We ran r²SCAN on a neutral Mg vacancy (V_Mg) in tetragonal Mg5PdCd4Si10P20 (No. 82) and found that its M_tot(with vacancy) − M_tot(pristine) is 0.00 Bohr magnetons.

When tetragonal La2SnO (No. 122) is calculated with r²SCAN, the bulk elastic modulus is 59 GPa.

We ran r²SCAN on KBa2IrO6 (P21/c) and found that its elastic shear modulus is 26 GPa and its modulus of elasticity is 69 GPa.

When NaTaPd5 (P4/mmm) is calculated with r²SCAN, the calculated density is 9.38 g/cm^3, the E_coh is 4.41 eV per atom and the DOS(EF) is 0.591 per eV per atom.

When BaRu2P2 (I4/mmm) is calculated with r²SCAN, the bulk elastic modulus is 98 GPa.

We ran r²SCAN on rhombohedral Ni2Cu3Al3 (No. 166) and found that its bulk elastic modulus is 162 GPa.

We ran r²SCAN+U on trigonal AgCo7Au8O16 (No. 164) and found that its elastic shear modulus is 67 GPa and its modulus of elasticity is 179 GPa.

We ran HSE06 on Zn5Re2N8 (I-4m2) and found that its calculated lowest direct bandgap is 2.15 eV, its bandgap calculated with spin–orbit coupling (SOC) is 1.96 eV, its calculated density is 6.97 g/cm^3 and its ΔE vs. competing phases is 75 meV per atom.

We ran HSE06 on triclinic Bi4Ge4O10(BO4)(AsO4) (No. 2) and found that its volume per atom is 15 Å3/atom.

When hexagonal AgBe4VO7 (No. 186) is calculated with r²SCAN, the calculated density is 4.72 g/cm^3, the ΔE vs. competing phases is 88 meV per atom and the E_coh is 5.74 eV per atom.

When trigonal BaBe2Sb2 (No. 164) is calculated with r²SCAN+rVV10, the volume per atom is 25 Å3/atom.

When the H interstitial (H_i) in monoclinic Be7HgPo4Te4 (No. 5) is calculated with r²SCAN, against HSE06's band edges, the depth of the donor charge transition level from the CBM is 1.82 eV, the acceptor level above the VBM is 0.47 eV, the deepest defect energy level (above the VBM or below the CBM, whichever is closer) is 0.47 eV and the formation energy of H_i⁺ at the VBM is 1.41 eV.

When the (0001) face of trigonal VRu3 (No. 164) is calculated with learned potential, on a structure that it relaxed and DFT didn't, the ML-potential ΔE_ads(CO) on the ML-relaxed, not DFT-relaxed, structure is -1.29 eV.

We ran HSE06 on orthorhombic GaAlN2 (No. 33) and found that its HSE06 bulk modulus is 206 GPa, its G_HSE06 is 123 GPa and its E (HSE06) is 308 GPa.

We ran r²SCAN+rVV10 on Pd6Ge2Bi (Pnma) and found that its volume per atom is 16 Å3/atom.

We ran r²SCAN on a neutral O vacancy (V_O) in rhombohedral SrLa3Al2Ir2O12 (No. 148) and found that its M_tot(with vacancy) − M_tot(pristine) is -0.25 Bohr magnetons.

When monoclinic Ba31O30(OH)Br (No. 8) is calculated with PBE0, the calculated band gap Eg is 4.2 eV.

When orthorhombic Sr3BeO4 (No. 57) is calculated with r²SCAN+rVV10, the magnetization M is 0.0 μB/atom.

We ran r²SCAN on trigonal Ti7V2PbSnC8 (No. 156) (remark: the magnetic order is undecided) and found that its maximum on-site magnetic moment is 0.10 Bohr magnetons, its magnetic polarization J is 0.02 T, its magnitude of the spin polarisation P at the Fermi energy is 31 % and its energy by which FM order is favored over the best competing order is 3 meV per magnetic atom.

We ran r²SCAN on orthorhombic Ba3MgAu5 (No. 59) and found that its elastic shear modulus is 17 GPa and its modulus of elasticity is 45 GPa.

When orthorhombic Ba3Pu2O7 (No. 36) is calculated with HSE06, the calculated band gap Eg is 2.9 eV.

We ran r²SCAN on rhombohedral In2SeS2 (No. 166) and found that its formation energy per atom is -0.7 eV per atom.

When orthorhombic KY2Bi20Cu12O24Se10 (No. 25) is calculated with r²SCAN+rVV10 (remark: the magnetic order is undecided), the maximum on-site magnetic moment is 0.18 Bohr magnetons, the magnetic polarization J is 0.01 T, the magnitude of the spin polarisation P at the Fermi energy is 34 % and the energy by which FM order is favored over the best competing order is 0.0 meV per magnetic atom.

We ran r²SCAN on rhombohedral BiGa2AsO6 (No. 146) and found that its bulk elastic modulus is 43 GPa.

When trigonal MgGa3Te4 (No. 164) is calculated with r²SCAN, the volume per atom is 30 Å3/atom.

We ran r²SCAN on the (110) face of tetragonal Lu5Ir4Ge10 (No. 127) and found that its electron work function is 3.6 eV.

When orthorhombic NiRh2 (No. 71) is calculated with r²SCAN, the bulk elastic modulus is 238 GPa.

We ran r²SCAN on alpha-MnS (No. 225) and found that its calculated band gap Eg is 1.7 eV.

In experiments on RuSi (P213), the band gap is 0.26 eV (electrical transport). We ran HSE06 on B20 RuSi and found that its calculated lowest direct bandgap is 0.83 eV.

When trigonal MgGaS2Cl (No. 164) (NSP calculation) is calculated with r²SCAN+rVV10, the volume per atom is 21 Å3/atom.

When triclinic LaSc(BO3)2 (No. 2) is calculated with r²SCAN, the elastic shear modulus is 55 GPa and the modulus of elasticity is 146 GPa.

We ran r²SCAN+U on triclinic VP2O7 (No. 2) and found that its bulk elastic modulus is 44 GPa.